DFT results

cubic Pt3Fe (space group Pm-3m, #221), on the lattice of Co3Fe; PBE; ⟨d_NN⟩: 2.505 Å; average of the 12 shortest interatomic distances from the Pt site: 2.505 Å
orthorhombic ordered Pt5TlAs0.5P0.5 (space group Pmmm, #47), -0.8% uniaxial strain along [100]; PBEsol; calculated bandgap energy: 0.00 eV
delafossite CuAlO2 (space group R-3m, #166), -0.8% biaxial strain in the (0001) plane; WC; m_e*: 0.64 m_0
tetragonal LuNbO4 (space group I4_1/amd, #141); r2SCAN (remark: doubtful: it includes the strain energy of another functional's geometry); formation energy from the elements: -3.22 eV/atom
orthorhombic Cd2TiO4 (space group Pbam, #55), on the lattice of Cd2SnO4; PBEsol; calculated smallest direct gap: 1.308 eV
ferroelectric LiTaO3, -4.5% biaxial strain in the (0001) plane, other dimensions held; HSE06@PBE; calculated smallest direct gap: 5.971 eV [observed: unstrained LiTaO3 (R3c): smallest direct gap = 4.9 eV (298 K)]
bulk Janus 3R-MoSSe, +1% uniaxial strain along [11-20]; PBE+D3(BJ); minimum optical phonon frequency ω_min at the Γ point (imaginary modes negative): 205.2 cm⁻¹
WSeTe, isolated sheet, -2% biaxial strain in its plane; PBE (remark: without LO-TO splitting); top zone-centre optical mode: 279 cm⁻¹
monoclinic BiMnS3 (space group C2/m, #12), +2.25% biaxial strain in the (010) plane, other dimensions held; r²SCAN+rVV10; calculated smallest direct gap: 0.903 eV
orthorhombic W2MoN3 (space group Imm2, #44), +1.2% biaxial strain in the (001) plane; r2SCAN; DOS within ~0.4 eV of E_F: 0.536 states/eV per atom; strain energy E_s: 6.728 meV atom⁻¹; mean in-plane stress σ_∥ (positive = tensile): 8.887 GPa
elpasolite Cs2AgSbCl6; PBEsol; lattice parameter along the a axis: 10.57 Å; theoretical density: 3.987 g/cc; ⟨d_NN⟩: 2.859 Å [observed: a = 10.713 Å (powder X-ray diffraction)]
ZnAl2S4, sheet; WC (remark: doubtful); work function φ: 3.18 eV
Na3As-type Na3Sb, +1.5% biaxial strain in the (0001) plane; PET-OMAD-S (machine-learned potential) (remark: without LO-TO splitting); top zone-centre optical mode: 196 cm⁻¹
orthorhombic Ba2PbTiO6 (space group Pmm2, #25), -3.6% uniaxial strain along [100]; r2SCAN; lattice parameter along the a axis: 4.004 Å; unit-cell edge length b: 8.301 Å; lattice parameter c: 4.306 Å; theoretical density: 7.260 g/cc; ⟨d_NN⟩: 2.134 Å; shortest Pb–neighbor distance in the first coordination shell: 2.017 Å
trigonal CaAl2Ge2 (space group P-3m1, #164); LDA; DOS within ~0.2 eV of E_F: 0.121 states/eV per atom
trigonal W2MoS6 (space group P3m1, #156), +3% biaxial strain in the (0001) plane; r²SCAN+D3(BJ); minimum optical phonon frequency ω_min at the Γ point (imaginary modes negative): 22.28 cm⁻¹
trigonal Se (space group P3_121, #152), +1% uniaxial strain along [0001]; PBE+D3(BJ); volume per atom: 24.4 Å³/atom [observed: unstrained Se (P3121): volume = 26.10 Å³/atom (diffraction)]
TlInS2-III (space group P63/mmc), +2% biaxial strain in the (11-20) plane, other dimensions held; PBEsol; ⟨d_NN⟩: 2.784 Å; shortest In–neighbor distance in the first coordination shell: 2.647 Å; longest In–X distance (X = first-shell neighbor): 2.677 Å
LaYAl2O6 (space group I-42m), +0.8% biaxial strain in the (001) plane; PBEsol; m_e*: 0.64 m_0
VMo2N3 (space group R32); TPSS; calculated bandgap energy: 0.00 eV
trigonal K2GeF6, +1% uniaxial strain along [0001]; PBEsol; mean ε_trans: -0.159 %
trigonal YScAlN3 (space group P3m1, #156); r2SCAN; formation energy from the elements: -1.69 eV/atom
monoclinic ordered W0.5Mo0.5S1.5Se0.5 (space group Cm, #8), +1.5% biaxial strain in the (100) plane; HSE06@PBE; calculated smallest direct gap: 1.919 eV
orthorhombic TiSiO4 (space group Cmmm, #65), on the lattice of GeSiO4; PBE (remark: without LO-TO splitting); top zone-centre optical mode: 895 cm⁻¹
monoclinic TiIr3O8 (space group C2/m, #12); PET-OMAD-S (machine-learned potential); volume per atom: 10.5 Å³/atom
hexagonal MgCo6Si6 (space group P6/mmm, #191); MACE-MPA-0 (machine-learned potential); incompressibility: 179 GPa
trigonal YLuAl2O6 (space group P-3m1, #164); PBEsol; calculated smallest direct gap: 3.985 eV
rhombohedral ordered Ge0.25Si0.75 (space group R3m, #160), +3% biaxial strain in the (0001) plane; GW (G0W0 from PBE); calculated bandgap energy: 0.86 eV
WTiV2Si4 (space group Pmm2); PW91; calculated bandgap energy: 0.00 eV
hexagonal WO2 (space group P6_3/mmc, #194); HSE06@PBE; calculated smallest direct gap: 2.287 eV
trigonal CdZn2S3 (space group P3m1, #156); HSE06@PBE; calculated smallest direct gap: 2.374 eV
ordered Sn0.5Ge0.5Se2, isolated sheet; r2SCAN; IP: 6.12 eV